First-principles data

compound; symmetry; case; experiment; method; remark; result
orthorhombic MnMg4Se2Te3; Imm2; -; -; r²SCAN; "not the ground state; without LO-TO splitting"; highest optical phonon frequency at Γ 303 cm^-1
tetragonal B2CTe; I-42d; -; -; LDA; -; ΔHf 0.46 eV per atom
CuMn2InS4; I-42m; -; -; r2SCAN+rVV10; -; electron effective mass 0.35 m0
CoSi; Pnma; +1% uniaxial strain along [010]; unstrained CoSi (P213): highest zone-centre phonon = 420 cm⁻¹ (single crystal, infrared reflectivity); HSE06; without LO-TO splitting; highest optical phonon frequency at Γ 460 cm^-1
trigonal BaRaPd2O6 (barium radium palladium oxide); P3m1; -; -; PET-MAD-S 1.6 (machine-learned potential); -; "elastic constant C44 11.46 GPa; Poisson's ratio (Hill) 0.321; longitudinal sound velocity vl (polycrystalline) 3.905 km/s; transverse acoustic velocity vT in polycrystalline form 2.005 km/s; Debye characteristic temperature from elastic data 270.4 K"
trigonal ordered Zn0.25Cd0.75As2; P-3m1; -; -; r²SCAN; -; ΔHf 0.10 eV per atom
rhombohedral ScNa2O6Cl; R-3; -; -; SOGGA; -; lowest q = 0 optical phonon frequency ν_opt (minus sign if imaginary) 86.45 cm^-1
VSe2; R3m; at 1 GPa; -; PBEsol+SOC; -; "density of states N(E) averaged over approximately EF ± 0.2 eV 0.498 states/eV per atom; largest single-site spin moment (m_max) 0.799 Bohr magnetons; max. abs. orbital moment on a single atom 0.003 Bohr magnetons"